DFT results

formula; symmetry; theory; result; measured
Tl2Y2TiS6; #12; r2SCAN+rVV10; "6s-projected electron count per Tl site in the occupied bands 1.9; Tl 6s-band center vs. VBM (occupied states) -4.48 eV; 6p-projected electron count per Tl site in the occupied bands 0.9; 4d-projected electron count per Y site in the occupied bands 1.8; 3d-projected electron count per Ti site in the occupied bands 2.5; Ti 3d-band center vs. VBM (occupied states) -3.07 eV"; -
MgSc2S4; Pnma; HSE06; "theoretical smallest direct band-gap energy Eg,dir 2.79 eV; theoretical SOC-corrected band gap 2.78 eV"; MgSc2S4 (Fd-3m): band gap = 3.0 eV (powder, 300 K, optical)